Computed values

When Al5 As10 Ga2 In3 (space group Pm) is calculated with LDA, the enthalpy of mixing ΔH$_{mix}$ from the Cm end members In$_4$GaAs$_5$ and Al$_4$GaAs$_5$ is 5.222 meV atom⁻¹. When the (010) surface of FeNiB (space group Ima2) (5.0 Å film) is calculated with r²SCAN, the electron work function is 3.83 eV. When Cd3 Te4 Zn1 (space group P$\bar{4}$3m) is calculated with GGA-PBEsol, the V/N is 32.6 Å^3/atom. In experiments on InAs (F-43m), the volume is 27.79 Å³/atom (diffraction). We ran GGA-PBEsol on wurtzite InAs (space group P6$_3$mc) and found that its V/N is 28.1 Å^3/atom. When neutral interstitial silicon in Ge1 Si2 (space group I$\bar{4}$m2) (Si-rich case, periodic cell with 30 atoms) is calculated with rev-vdW-DF2 (remark: doubtful: it includes the strain energy of another functional's geometry), the defect formation enthalpy ΔH$_f$ is 3.78 eV. When LaYTa2O8 (space group C2) is calculated with r²SCAN, the cell parameter a is 7.114 Å, the length of lattice vector b is 11.22 Å and the lattice parameter c is 5.106 Å. When the (100) surface of CoPd (space group Pmmn) (4.0 Å film) is calculated with GGA-PBEsol, the magnetic moment per atom is 1.19 μB/atom. We ran SevenNet-l3i5 (machine-learned potential) on a neutral O vacancy (6-fold site) in BaSrNb2O6 (space group P4/mmm) (30-atom cell, from the pure elements) and found that its defect formation enthalpy ΔH$_f$ is 5.91 eV.